* Zr₃S₅Te, freestanding sheet: HSEsol (remark: doubtful: the step to a band edge, which was taken from another method's bands, may not hold here) E_vac − E_VBM 5.5 eV
* lead selenide, freestanding sheet, under an in-plane biaxial strain of -2%: hybrid DFT (HSE06) conduction band minimum below the vacuum level 2.8 eV
* MgRu6As2P2 [Amm2]: DFT (PBE) electronic DOS in a window of about ±0.4 eV centered on the Fermi energy 0.628 states/eV per atom
* cubic SRO [Pm-3m]: DFT (LDA) (remark: not the ground state; doubtful) atomic volume 12 A^3/atom; vs measured: SrRuO3 (Pnma): volume 12.08 Å³/atom (diffraction)